{"formula": "Li2MgO2", "sg": "P-3m1", "xc": "G0W0 with the Bethe-Salpeter equation (from r2SCAN)", "computed optical gap E_opt from G_0W_0 plus the Bethe-Salpeter equation [eV]": 7.65, "lowest direct exciton energy (G0W0+BSE) [eV]": 7.65, "computed binding energy of the exciton associated with the optical gap [eV]": 0.71}
{"formula": "TiSn₂O₄", "sg": "P4₂/mbc, tetragonal", "xc": "G0W0 with the Wannier-Mott model (from r2SCAN)", "remark": "with the binding by the Wannier-Mott model", "computed optical gap E_opt from G_0W_0 plus the Bethe-Salpeter equation [eV]": 2.28, "lowest direct exciton energy (G0W0+BSE) [eV]": 2.31, "measured": "optical gap 1.5 eV (roughly, the onset of the photovoltage, at an unstated temperature, by surface photovoltage spectroscopy, on a powder)"}